DFT results

r²SCAN gives a (100)-oriented surface of GaPt2LaSi (P4/nmm, no. 129) a surface energy per unit area of 1.22 J m-2. r²SCAN gives InY2 (P6_3/mmc, no. 194) a volume of 28.4 Å³ per atom. Experimentally, InY2 (P63/mmc) has a volume of 28.26 Å³/atom (diffraction). r²SCAN predicts that Hf2Al4C5 (R-3m) has a heat of formation of -0.53 eV/atom. r²SCAN gives a (210)-oriented surface of BiPdCa (Pnma, no. 62) a work function Φ of 3.60 eV. r²SCAN predicts that FeGa2Se4 (P-42m) has a shear elastic modulus of 26 GPa and an elastic modulus of 67 GPa. a learned potential, at 300 K with vibrations, on a structure that the potential relaxed and DFT didn't gives YMnO3 (P63cm) a volume at 300 K from a machine-learned potential including vibrational effects of 12.44 Å³ per atom. Experimentally, it has a volume of 12.52 Å³/atom (200 K, diffraction). r²SCAN gives Rh7Ni2 (P-31m, no. 162) a largest local moment of 1.01 Bohr magnetons, a μ_0M_s of 0.00 T, an absolute spin polarisation at the Fermi level of 0.00 % and a FM stabilisation energy against the most favourable competing order of -13 meV per magnetic atom. DD-r²SCANH predicts that calcite-type aluminum orthoborate has a computed E_g of 10.12 eV. diffusion Monte Carlo on cohesion (with LDA's fixed nodes) predicts that Be2MgSe3 (Cmc2_1, no. 36) has an E_coh (DMC) of 3.82 eV/atom. r²SCAN+rVV10 predicts that HI3 (P-1, no. 2) has a density of 4.57 g/cc and a cohesive energy E_c of 1.64 eV/atom. r²SCAN predicts that a (210)-oriented surface of cubic Laves phase Al2Ca has a surface energy per unit area of 1.08 J m-2. r²SCAN+rVV10 predicts that the (010) surface of KMgPO4·H2O (Pmn21) has an E_vac − E_VBM of 4.89 eV. r²SCAN gives the (321) surface of A15 Nb3Pt (Pm-3n) a surface energy per unit area of 2.58 J m-2. r²SCAN predicts that OsMoTa2 (Fm-3m, no. 225) has a shear elastic modulus of 144 GPa and an elastic modulus of 369 GPa. r²SCAN predicts that a (103)-oriented surface of Ca122 (I4/mmm, no. 139) has a work function Φ of 3.99 eV. Measurements on CaFe2As2 (122-type iron arsenide, I4/mmm) find a work function of 2.7 eV ((001) face, photoemission spectroscopy). r²SCAN+rVV10 predicts that a (001)-oriented surface of VAl2O5 (Cmcm, no. 63) has a work function Φ of 5.69 eV.